Compound  Symmetry  System  Functional  Remark  Result  observed
Cd2Ta2O7  Fd-3m  Cl on O's site  a hydrogen-like model (on r2SCAN's band mass)  a hydrogen-like estimate  defect's donor level by HSE06, below the conduction-band bottom 0.00 eV; defect's deepest level by HSE06, from the nearer band edge 0.00 eV  -
LiInGeSe4  I-4  no spin  r2SCAN+rVV10  -  formation energy -0.71 eV per atom  -
LaNi2B2  I4/mmm  -  r2SCAN meta-GGA  -  density 6.86 g/cm³; energy above competing phases 96 meV/atom; cohesive energy 5.52 eV/atom; states at Fermi level 0.67 per eV per atom  -
Ag2MnGeTe4  I-42m, tetragonal  -  r2SCAN meta-GGA  -  volume 31.4 Å³ per atom  -
NaCo4O8 (0001)  R-3m, rhombohedral  -  BEEF-vdW, on RPBE's structures  relaxed again to a volume 9% larger than its try's  adsorption energy of O by BEEF-vdW 3.24 eV  -
delafossite CuGaO2  R-3m, rhombohedral  -  r2SCAN meta-GGA  -  formation energy -1.51 eV per atom  -
ordered MgGa2Sn0.75Si0.25N4  I-4m2, tetragonal  -  r2SCANh  -  calculated band gap 2.72 eV  -
Na2CdGe2Se6  Cc, monoclinic  Zn_i  r2SCAN+rVV10  with the framework broken  binding energy of one added Zn atom -0.09 eV  -
Ti2WGa (110)  Fm-3m, cubic  -  r2SCAN meta-GGA  on (110), with the saddle 0.46 eV below the gas  barrier to splitting gaseous H2O in r2SCAN 0.00 eV  -
CoAl2O4  Fd-3m, cubic  -  HSE06 hybrid DFT  -  calculated least direct gap 5.19 eV  CoAl2O4 (Fd-3m): band gap 3.9 eV (powder, nanostructure, diffuse reflectance)
DyMn2O6  P-31m, trigonal  -  r2SCAN meta-GGA  4f moments left out  magnetic moment 0.56 μB per atom  -
MgCr2F12  R-3  -  r2SCAN+rVV10  -  formation energy -2.73 eV per atom  -
YMoB4  Pbam, orthorhombic  -  the Wannier-Mott model (on r2SCAN's masses and permittivity)  by the Wannier-Mott model  calculated binding energy of the exciton that the optical gap counts 0.00 eV  -
SrHCl  P4/nmm, tetragonal  -  an optimally tuned hybrid (PBE-based, with a spin-orbit correction)  -  calculated excess of the least direct gap over the band gap, by the optimally tuned hybrid 0.00 eV  -
Mg3PtAl3Ge2  P-62m, hexagonal  -  r2SCAN meta-GGA  -  formation energy -0.50 eV per atom  -
ordered Cs0.5K0.5Te  P-62m, hexagonal  -  r2SCAN+rVV10  -  bulk modulus 14 GPa  -
Ba3NiO4 (0001)  R-3c, rhombohedral  -  r2SCAN meta-GGA  -  adsorption energy of H on an anion -1.07 eV  -
YSn2  Cmcm, orthorhombic  -  GGA-PBEsol  -  density 7.15 g/cm³; energy above competing phases -16 meV/atom; states at Fermi level 0.44 per eV per atom  -
AuZnAl  Fddd  (100) surface  r2SCAN meta-GGA  -  surface energy 1.11 J/m²  -
Bi2(SeO3)3  P21/c  -  r2SCAN meta-GGA  -  depth of the self-trapped electron's level 3.31 eV; electron self-trapping energy 1.31 eV; self-trapping energy of an electron on a metal or metalloid 0.00 eV  -
Th3Pd2Ge4  C2/m, monoclinic  neutral V_Th, Th-rich chemical potentials  r2SCAN meta-GGA  -  formation energy 3.87 eV  -
YAs15O24  Pm, monoclinic  -  G0W0@r2SCAN (with r2SCAN's spin-orbit coupling added)  -  calculated least direct gap by G0W0 with spin-orbit coupling 4.55 eV; calculated excess of the least direct gap over the band gap by G0W0 with spin-orbit coupling 0.05 eV  -
Na2SiO3  Cmc2_1, orthorhombic  -  DD-r2SCANH  -  calculated band gap 8.41 eV  -
Ag2BeSiTe4  I-4, tetragonal  -  HSE06+D3  -  volume 26.5 Å³ per atom  -